Simulation summary

purple gold (AuAl₂), +1% uniaxial strain parallel to [111]; DFT-LDA; density of electronic states g(E) within roughly 0.2 eV on either side of the Fermi level: 0.301 states/eV per atom; average vF: 10.88 10⁵ m/s; strain-induced change in total energy: 0.778 meV per atom; stress along the uniaxial loading direction (positive for tension): 1.427 GPa
intermetallic HgZn₂Sn in F-43m, at 2 GPa; WC; calculated band gap: 0.00 eV
intermetallic Ti₃Bi in P6₃/mmc, (0001) biaxial strain, ε = +2%; GGA-PBE; a-axis length: 6.121 Å; lattice parameter c: 4.751 Å; ρ_calc: 7.596 g cm⁻³; nearest-neighbor distance averaged over all atoms: 2.915 Å; shortest bond length from Ti to its first coordination sphere: 2.879 Å; maximum first-shell Ti–neighbour separation r_max: 3.243 Å
intermetallic TaNbW₂Mo₂ in Amm2; DFT-LDA; density of electronic states g(E) within roughly 0.2 eV on either side of the Fermi level: 0.486 states/eV per atom
SnZr₂SiO₈ in I-4m2, (001) biaxial strain, ε = -1%; GGA-PBEsol; harmonic average of the effective mass of holes over crystal directions: 2.721 m_0
tungsten molybdenum oxide (W₂MoO₉) in P4/mmm; MACE-MPA-0 (machine-learned potential); mean atomic volume: 14.4 Å3/atom
BiAuSSe in R3m; PW91; density of electronic states g(E) within roughly 0.2 eV on either side of the Fermi level: 0.143 states/eV per atom
cesium rubidium osmium oxide (CsRbOs₄O₁₂) in I-4m2, (001) biaxial strain, ε = -1%; GGA-PBEsol; density of electronic states g(E) within roughly 0.4 eV on either side of the Fermi level: 0.525 states/eV per atom; mean in-plane normal stress in the tension-positive convention: -2.071 GPa
CdHgBr4 in P-4m2; vdW-DF (remark: without LO-TO splitting); top zone-centre optical mode: 183 cm-1
tantalum vanadium nitride (Ta₂VN₃) in P-6m2; PET-MAD-S 1.6 (machine-learned potential); bulk modulus B: 298 GPa
cubic Laves phase Mo₂Zr, (001) biaxial strain, ε = +1.6%; PET-OMat-S (machine-learned potential) (remark: without LO-TO splitting); top zone-centre optical mode: 313 cm-1
SnMn₆GeC₂ in P4/mmm, (001) biaxial strain, ε = -4.5%; GGA-PBEsol; net spin moment: 0.55 μ_B/atom; vs measured: unstrained MnSn0.166667Ge0.166667C0.333333 (alloy, Pm-3m): saturation moment per atom 0.144 μB (1.8 K, isothermal magnetization M(H))
MnNiP2S6 in C2, +1.2% biaxial strain in the (001) plane; rev-vdW-DF2; max. atomic spin moment ms: 4.090 μB; strain-induced change in total energy: 2.415 meV per atom; mean in-plane normal stress in the tension-positive convention: 1.782 GPa
Ga₃B₂N₅ in I-4m2; DFT-LDA; electron effective mass m*: 0.39 m_0
BST 50/50 (BaSrTi₂O₆) in P4mm; PBE+U; calculated band gap: 2.23 eV; vs measured: Ba0.5Sr0.5TiO3 (alloy, Pm-3m): optical gap 3.2 eV (film, spin-coated at 8000 rpm on Si, annealed at 850 C, Tauc plot from reflectance)
dysprosium titanium silicide (DyTiSi) in P4/nmm; MACE-MPA-0 (machine-learned potential); mean atomic volume: 20.1 Å3/atom
MoSeTe in P-6m2, (0001) biaxial strain, ε = +2%; PBE0@PBE; calculated direct band gap: 1.675 eV
hafnium zirconium oxide (Hf₂ZrO₆) in P-3m1; GGA-PBEsol; electron effective mass m*: 0.94 m_0
AsCoO₃ in P4mm, at 6 GPa; GGA-PBEsol; density of electronic states g(E) within roughly 0.2 eV on either side of the Fermi level: 0.429 states/eV per atom
intermetallic Co₂ZrPt₂ in I4/mmm; GGA-PBE; net spin moment: 0.63 μ_B/atom
mercury(II) sulfate (HgSO₄) in F-43m, at 6 GPa; HSE06@PBE; calculated band gap: 4.34 eV; vs measured: HgSO4 (Pmn21) at ambient pressure: band gap 4.13 eV (298 K, UV-Vis-NIR transmittance)
cobalt platinum silicide (Co₂PtSi₆) in P-3m1; MACE-MPA-0 (machine-learned potential) (remark: without LO-TO splitting); top zone-centre optical mode: 382 cm-1
sodium cadmium phosphide (NaCdP) in P6₃mc; PBE+D3(BJ) (remark: doubtful: it includes the strain energy of another functional's geometry); formation enthalpy: -0.25 eV atom⁻¹
Li₆AsO₅Cl in F-43m, (001) biaxial strain, ε = +0.75%; HSE06@PBE; calculated direct band gap: 5.621 eV
barium calcium titanium oxide (BaCaTi₂O₆) in P4/mmm, (110) biaxial strain, ε = +1.5%; r2SCAN meta-GGA; strain component in the direction normal to (110): -0.889 %
potassium zinc zirconium selenide (K₂ZnZrSe₄) in F-43m; HSE06@PBE; calculated band gap: 2.01 eV
marcasite-type ruthenium diphosphide in Pnnm, ε = +3% along [100], all other strain components zero; HSE06@PBE; calculated direct band gap: 1.627 eV
YNaSi₂O₆ in P4/mmm; GGA-PBEsol; calculated direct band gap: 5.036 eV
Zr3NiSi4 in Pm; GGA-PBEsol; ρ_calc: 5.632 g cm⁻³; nearest-neighbor distance averaged over all atoms: 2.456 Å; a-axis length: 5.110 Å; unit-cell parameter b: 3.707 Å; lattice parameter c: 7.007 Å; β angle of the conventional unit cell: 98.94 degrees
matlockite PbFCl, at 6 GPa; AM05; harmonic average of the effective mass of holes over crystal directions: 0.795 m_0
tungsten dioxydichloride (WO₂Cl₂) in Pmc2₁, -1% uniaxial strain parallel to [100]; rev-vdW-DF2; a-axis length: 7.922 Å; unit-cell parameter b: 3.871 Å; lattice parameter c: 7.667 Å; ρ_calc: 4.051 g cm⁻³; nearest-neighbor distance averaged over all atoms: 1.996 Å; shortest bond length from W to its first coordination sphere: 1.785 Å; vs measured: unstrained WO2Cl2 (phase not stated): density 4.67 g/cm³
GeCr₂SiTe₆ in R3; rVV10; bulk modulus B: 32 GPa